Simulation summary

We ran r2SCAN on CrB-type NbB (space group Cmcm) and found that its volume is 11.4 Å³ per atom. As measured, it has a volume of 11.39 Å³/atom (diffraction).
When 2H-GeC (-1% biaxial strain in the (0001) plane) is calculated with mBJ, the calculated smallest direct gap is 3.880 eV.
When fluorite-type SrCl2 (at 3 GPa) is calculated with PBEsol, the lowest optical phonon at the zone centre (negative if imaginary) is 167.3 cm⁻¹, the mean lattice thermal conductivity at 300 K is 4.982 W/(m K) and the mean lattice thermal conductivity at 300 K with a single isotope of each element is 5.043 W/(m K). As measured, SrCl2 (Fm-3m) at ambient pressure has a thermal conductivity of 2.2074 W/(m K) (ceramic, 299.01 K, hot pressed with 3 vol% TiO2, corrected for TiO2 and radiation, radial heat flow).
We ran PBEsol on NaN3 (space group R-3m) (remark: doubtful: a reported test of magnetic order or of stability may not show what is said of it) and found that its electron effective mass is 1.48 electron masses.
We ran r2SCAN+D3(BJ) on wurtzite InN (space group P63mc) and found that its volume is 15.5 Å³ per atom. In experiments on it, the volume is 15.39 Å³/atom (diffraction).
We ran PBEsol on B2 AuZn and found that its bulk modulus is 143 GPa. In experiments on AuZn (Pm-3m), the bulk modulus is 122 GPa (neutron scattering in a pressure cell).
We ran PBE on ZnSiN2 (space group R-3m) (-1.6% biaxial strain in the (0001) plane) and found that its volume is 8.6 Å³ per atom.
When AlBNAs (space group R3m) (-1% biaxial strain in the (0001) plane) is calculated with PBEsol, the shear modulus (Hill average) is 104.2 GPa, the Young's modulus (Hill average) is 257.8 GPa, the elastic constant C11 is 357.2 GPa, the elastic constant C12 is 85.00 GPa, the elastic constant C13 is 56.71 GPa and the elastic constant C33 is 361.4 GPa.
We ran PET-OMat-S (machine-learned potential) on B2 AlCo (+1.6% biaxial strain in the (001) plane) and found that its energy relative to the unstrained cell is 4.778 meV/atom and its mean in-plane stress, positive in tension is 4.192 GPa.
When MgZn3S4 (magnesium zinc sulfide) (space group P-43m) is calculated with HSE06, the calculated band gap is 3.65 eV. Measurements on Zn0.75Mg0.25S (alloy, P63mc) find a band gap of 3.95 eV (film, 300 K, optical transmission).
We ran PBEsol on TaHfC2 (space group P4/mmm) (on the lattice of TaNbC2) and found that its mean distance to the nearest neighbour is 2.222 Å and its mean distance from the Hf site to its 6 nearest neighbours is 2.222 Å.
We ran PET-MAD-S 1.6 (machine-learned potential) on InAlPAs (space group P3m1) (-1.2% biaxial strain in the (0001) plane) and found that its volume is 23.8 Å³ per atom.
We ran PBE on half-Heusler SnNiTi and found that its hole mass (harmonic mean over directions) is 0.928 m_e.
When MgPbSeTe (space group R3m) is calculated with LDA (remark: without LO-TO splitting), the highest zone-center phonon is 205 cm⁻¹.
When α-Ti is calculated with LDA, the volume is 16.1 Å³ per atom. Measurements on it find a volume of 17.64 Å³/atom (diffraction).
We ran PET-MAD-S 1.6 (machine-learned potential) on In2GaN3 (space group P-3m1) and found that its volume is 11.5 Å³ per atom.